First-principles data

Calculations on Al₃PAs₂ in #119 with r2SCAN meta-GGA (remark: without LO-TO splitting) yield a highest optical phonon frequency at Γ of 434 1/cm.
Calculations on sodium tetrathioarsenate in #217 with DFT (PBEsol) (remark: without LO-TO splitting) yield a highest optical phonon frequency at Γ of 393 1/cm.
Calculations on boron subphosphide in #166 (at 1.5 GPa) with DFT (PBE) (remark: without LO-TO splitting) yield a highest optical phonon frequency at Γ of 1052 1/cm.
Calculations on K4HfCO6 in Imm2 with CHGNet 0.3.0 (machine-learned potential) (remark: without LO-TO splitting) yield a highest optical phonon frequency at Γ of 1353 1/cm.
Calculations on NiVAsO₆ in #9 with SevenNet-l3i5 (machine-learned potential) (remark: without LO-TO splitting) yield a highest optical phonon frequency at Γ of 942 1/cm.
Calculations on LiMgP in P4/nmm with BLYP (remark: without LO-TO splitting) yield a highest optical phonon frequency at Γ of 378 1/cm.
Calculations on Th₂Cu in #140 with MACE-MPA-0 (machine-learned potential) (remark: without LO-TO splitting) yield a highest optical phonon frequency at Γ of 146 1/cm.
With r2SCAN meta-GGA, we obtain for SrAuBi in #194 (remark: without LO-TO splitting) a highest optical phonon frequency at Γ of 124 1/cm.
With PET-MAD-S 1.6 (machine-learned potential), we obtain for Hf₂Nb₃N₅ in #166 (remark: without LO-TO splitting) a highest optical phonon frequency at Γ of 555 1/cm.
Calculations on Ga₄Al₂P₃Bi₃ in #115 with SevenNet-0 (machine-learned potential) (remark: doubtful: it relaxed to a cell whose proportions differ from the given one's by over 8%; without LO-TO splitting) yield a highest optical phonon frequency at Γ of 384 1/cm.
Calculations on Mg2WB6 in P6/mmm with PET-OMat-S (machine-learned potential) (remark: without LO-TO splitting) yield a highest optical phonon frequency at Γ of 849 1/cm.
Calculations on MgZrAgTl in #216 with DFT (PBEsol) (remark: without LO-TO splitting) yield a highest optical phonon frequency at Γ of 236 1/cm.
Calculations on trigonal tellurium in #152 (+0.5% biaxial strain parallel to (10-10)) with PBEsol+D3 (remark: without LO-TO splitting) yield a highest optical phonon frequency at Γ of 122 1/cm. In experiments on unstrained Te (P3221), the highest zone-centre phonon is 141 cm⁻¹ (Raman at room temperature).
Calculations on Sr4As2O in I4/mmm with DFT-LDA (remark: without LO-TO splitting) yield a highest optical phonon frequency at Γ of 387 1/cm.
With DFT (PBEsol), we obtain for SnGeTe₂ in #123 (+2% biaxial (100) strain at constant perpendicular cell length) (remark: without LO-TO splitting) a highest optical phonon frequency at Γ of 90 1/cm.
Calculations on L12 AuCu3 in Pm-3m (+3% uniaxial strain along [001]) with DFT (PBEsol) (remark: without LO-TO splitting) yield a highest optical phonon frequency at Γ of 225 1/cm.
With DFT (PBEsol), we obtain for Zn₂SSe in #160 (remark: without LO-TO splitting) a highest optical phonon frequency at Γ of 330 1/cm.
With PET-MAD-S 1.6+D3(BJ) (machine-learned potential), we obtain for LiAgH₂ in #31 (remark: without LO-TO splitting) a highest optical phonon frequency at Γ of 1165 1/cm.
Calculations on MgSnN2 in R3m with PET-MAD-S 1.6 (machine-learned potential) (remark: without LO-TO splitting) yield a highest optical phonon frequency at Γ of 697 1/cm.
With SevenNet-l3i5 (machine-learned potential), we obtain for antimony arsenide in #160 (+4.5% shear, axes [11-20] and [0001]) (remark: without LO-TO splitting) a highest optical phonon frequency at Γ of 190 1/cm.
Calculations on ScCuOTe in #25 (+2% biaxial strain parallel to (001)) with SevenNet-l3i5 (machine-learned potential) (remark: without LO-TO splitting) yield a highest optical phonon frequency at Γ of 291 1/cm.
Calculations on GaBNP in #156 (at 5 GPa) with DFT (PBEsol) (remark: without LO-TO splitting) yield a highest optical phonon frequency at Γ of 927 1/cm.
Calculations on MgZnO₂ in #65 (-0.8% biaxial strain parallel to (001)) with rigid-ion Morse (force field) (remark: without LO-TO splitting) yield a highest optical phonon frequency at Γ of 703 1/cm.
With r2SCAN meta-GGA, we obtain for PbCaTi2O6 in I-42m (remark: without LO-TO splitting) a highest optical phonon frequency at Γ of 810 1/cm.
Calculations on Na₃Cl₂F in #139 (at the lattice parameters of Ag₃Cl₂F) with DFT (PBEsol) (remark: without LO-TO splitting) yield a highest optical phonon frequency at Γ of 307 1/cm.
With vdW-DF, we obtain for CdTaO₃ in #221 (at the lattice parameters of HgTaO₃) (remark: without LO-TO splitting) a highest optical phonon frequency at Γ of 494 1/cm.
With PET-MAD-S 1.6 (machine-learned potential), we obtain for GeSiO4 in Cmmm (+3% uniaxial strain along [010]) (remark: without LO-TO splitting) a highest optical phonon frequency at Γ of 863 1/cm.
Calculations on MgCd₂ZnTe₄ in #8 with PET-OMat-S (machine-learned potential) (remark: without LO-TO splitting) yield a highest optical phonon frequency at Γ of 243 1/cm.
Calculations on Ga3P2As in P3m1 (at 6 GPa) with DFT (PBEsol) (remark: without LO-TO splitting) yield a highest optical phonon frequency at Γ of 395 1/cm.
Calculations on CdMn2O4 in Fddd with MACE-MPA-0 (machine-learned potential) (remark: doubtful; without LO-TO splitting) yield a highest optical phonon frequency at Γ of 605 1/cm.
Calculations on wurtzite aluminium arsenide with MACE-MPA-0 (machine-learned potential) (remark: without LO-TO splitting) yield a highest optical phonon frequency at Γ of 327 1/cm. In experiments on AlAs (zinc blende, F-43m), the highest zone-centre phonon is 363 cm⁻¹ (Raman).
Calculations on CsRbGe₂Br₆ in #6 with PET-MAD-S 1.6 (machine-learned potential) (remark: without LO-TO splitting) yield a highest optical phonon frequency at Γ of 227 1/cm.